Computed values

crystal	symmetry	case	method	remark	result	measured
rock-salt titanium(III) nitride(0 0 1) surface	Fm-3m	10.5 Å film	MEAM (force field)	-	specific surface energy 1.8 J/m²	-
MoN3W2	Cm	substitutional vanadium on the Mo site, 1 in 6	PBE	-	DOS near E_F (about ±0.4 eV) 0.538 states/eV per atom	-
GeSi2	Cm	point defect Si_Ge^× (site 3 of 3), 36-atom cell, Ge-rich	PBEsol	-	E_form 0.0 eV	-
face-centered cubic technetium	-	-	MACE-MPA-0 (machine-learned potential)	-	V/N 15 Å3/atom	Tc (P63/mmc): volume = 14.30 Å³/atom (diffraction)
AuCuF6Mg2	Fm-3m	-	vdW-DF-cx	-	theoretical band gap 0.0 eV	-
CoIn2Na3O6	C2/m	point defect N_O (6-fold site), 5.56% N	HSE06	doubtful	theoretical widest band gap in the vicinity of the Fermi level 1.964 eV	-
Ta5NbC6	C2/m	-	r2SCAN	-	DOS near E_F (about ±0.4 eV) 0.297 states/eV per atom	-
AgAu2Sn(11-20) surface	P-6m2	8.3 Å film	PBE+D3(BJ)	-	DOS near E_F (about ±0.2 eV) 0.317 states/eV per atom	-
In3PAs2	Imm2	(010) surface, 6.3 Å film	LDA	-	electron affinity 4.8 eV	-
FeLiP	P4/nmm	point defect Cd_Li, 25% Cd	PBE	-	DOS near E_F (about ±0.4 eV) 0.381 states/eV per atom	-
ZrTe5 (zirconium pentatelluride)	-	point defect V_Te^× (next to 4 Te and 2 Zr) in a sheet, 36-atom cell	PBE	-	theoretical highest occupied to lowest unoccupied eigenvalue gap 0.000 eV	-
IrAsI	P3m1	sheet, 2 layers	optB88-vdW	-	cleavage energy E_cl 0.6 J/m²	-